Simulation summary

With DFT (r2SCAN), we obtain for HN₃Si₂ (Cmc2₁) a B_0 of 116 GPa. With DFT (r2SCAN), we obtain for the Ba₃O₆Ru(010) surface (P2₁/c) an electron work function of 4.74 eV. With PBEsol+DMFT at 600 K with a fixed double counting, paramagnetic, we obtain for Sb₂Ti (I4/mcm) a paramagnetic DMFT band gap of 0.0 eV, a DMFT quasiparticle mass enhancement m*/m_b of 1.20, a γ_DMFT per f.u. of 1.9 mJ/(mol K²), a largest instantaneous local magnetic moment along one axis from DMFT of 1.65 μB and a largest long-lived local moment of the paramagnet along a single axis from dynamical mean-field theory of 0.10 μB. With DFT (r2SCAN), we obtain for ScTe (P6₃/mmc) a volume per atom of 25.4 Å3/atom. In the lab, it shows a volume of 24.71 Å³/atom (293 K, diffraction).